Simulation summary

tetragonal Fe2TiSr3O9 (P4/mmm), +0.8% axial strain in the [110] direction by HSE06 => calculated band gap 0.00 eV
NbGeSi2O8 (Pm) by PBEsol => formation energy -2.49 eV/atom
hexagonal Ti5Ta (P6/mmm) by optB88-vdW (remark: doubtful: it includes the strain energy of another functional's geometry) => formation energy 0.03 eV/atom
monoclinic CdMg2GeS4 (Cm), biaxially strained by +2% in the (001) plane by r2SCAN+rVV10 => lattice constant a 5.423 Å, lattice constant b 5.410 Å, lattice constant c 10.57 Å, density 3.877 g/cm³, mean distance to the nearest neighbour 2.527 Å, shortest distance from Ge to its first shell of neighbours 2.456 Å
trigonal SnTi2Se6 (P-31m), under +2.4% shear between [11-20] and [1-100] by r2SCAN+D3(BJ) => density of states within about 0.2 eV of the Fermi level 0.212 states/eV per atom, energy relative to the unstrained cell 1.405 meV/atom, shear stress 0.798 GPa
tetragonal PdPt6Fe (P4/mmm) by LDA => density of states within about 0.2 eV of the Fermi level 1.107 states/eV per atom, spin polarisation near the Fermi level -7.55 %, largest spin moment on one atom 3.002 μB, magnetocrystalline anisotropy (positive for an easy axis) 0.121 meV/atom, magnetocrystalline anisotropy per volume (positive for an easy axis) 1.368 MJ/m³, orbital moment of the most magnetic element 0.113 μB
stibnite Sb2S3 (Pnma), +1.5% axial strain along [001] at fixed cross-section by HSE06+D3(BJ) => calculated band gap 1.86 eV [experiment: unstrained Sb2S3 (orthorhombic stibnite, Pnma): band gap 1.7 eV (single crystal, optical absorption)]
tetragonal FeRuSc2O6 (P4/mmm) by optB86b-vdW+U+SOC => calculated band gap 0.00 eV
monoclinic ZrHfS3 (C2/m), +0.8% axial strain in the [100] direction by PBEsol => density of states within about 0.2 eV of the Fermi level 0.432 states/eV per atom, energy relative to the unstrained cell 0.499 meV/atom, uniaxial stress, positive in tension 0.988 GPa
trigonal In2Al4P3Bi3 (P3m1) by r²SCAN => calculated band gap 0.00 eV
monoclinic AlMgCuSe3 (Cm) by LDA (remark: doubtful: it includes the strain energy of another functional's geometry) => formation energy -0.79 eV/atom
rhombohedral CdZnCaSeO6 (R3) by r²SCAN => formation energy -1.52 eV/atom